Computed values

Q: What does r2SCAN give for Ti3SnO [Pm-3m]?
A: The theoretical band gap is 0.00 eV.

Task: estimate the r2SCAN result for Zr3TlC2 [P63/mmc].
Answer: theoretical band gap 0.00 eV

Q: What does an optimally tuned hybrid with spin-orbit coupling give for diarsenic triselenide [#12]?
A: The theoretical band gap is 0.90 eV.
In the lab, As2Se3 (amorphous) shows an optical gap of 1.76 eV (298 K, Tauc gap).

Q: What does PBEsol give for La2Rh6B [Fm-3m]?
A: The theoretical band gap is 0.00 eV.

Task: estimate the HSE06 result for Ca₅Sb₃O [#140].
Answer: theoretical band gap 0.00 eV

Task: estimate the HSE06+D3 result for ZrGeO₃ [#148].
Answer: theoretical band gap 2.89 eV

Q: What does HSE06 give for PbSc₃N₂ [#194]?
A: The theoretical band gap is 0.00 eV.

Task: estimate the HSE06 result for silicon monophosphide [#194].
Answer: theoretical band gap 0.92 eV
Experimentally, SiP (Cmc21) has a band gap of 1.71 eV.

Q: What does r2SCAN give for CsCu₄S₃ [#123]?
A: The theoretical band gap is 0.00 eV.

Task: estimate the OFR2 result for A15 Ti₃Pd.
Answer: theoretical band gap 0.00 eV

Q: What does HSE06 give for SbTeBr [#62]?
A: The theoretical band gap is 1.48 eV.

Task: estimate the GW (G0W0@HSE06) result for AlTa3O9 [C2/c].
Answer: theoretical band gap 6.14 eV

Task: estimate the HSE06 result for Ba₃Sc₂S₆ [#139].
Answer: theoretical band gap 1.96 eV

Task: estimate the GW (G0W0@r2SCAN) result for CaAs₂O₆ [#162].
Answer: theoretical band gap 6.66 eV

Task: estimate the HSE06 result for perovskite yttrium orthoscandate.
Answer: theoretical band gap 6.37 eV
When YScO3 (amorphous) is measured, the band gap is 6.0 eV (film).

Task: estimate the HSE06 result for MgTiN₂ [#141].
Answer: theoretical band gap 0.75 eV

Task: estimate the DD-r2SCANH with spin-orbit coupling result for AlGeO₃ [#162].
Answer: theoretical band gap 6.65 eV

Q: What does HSE06 give for Tl2HfS3 [P21/m]?
A: The theoretical band gap is 1.52 eV.

Task: estimate the r2SCAN result for Al₂TeS₂ [#9].
Answer: theoretical band gap 1.95 eV

Task: estimate the HSE06 result for Sr₁₀MnRu₄O₂₀ [#139].
Answer: theoretical band gap 0.00 eV

Task: estimate the r2SCAN result for HfAl2 [I41/amd].
Answer: theoretical band gap 0.00 eV

Q: What does HSE06 give for MgCdZn2Te4 [I-42m]?
A: The theoretical band gap is 2.18 eV.

Q: What does r2SCANh give for Mg₂ZnO₃ [#164]?
A: The theoretical band gap is 4.89 eV.

Task: estimate the r2SCAN+rVV10 result for monoclinic LaBiOS₂.
Answer: theoretical band gap 1.02 eV
When LaBiOS2 (tetragonal layered, CeOBiS2 type, P4/nmm) is measured, the band gap is 1.0 eV (powder, diffuse reflectance).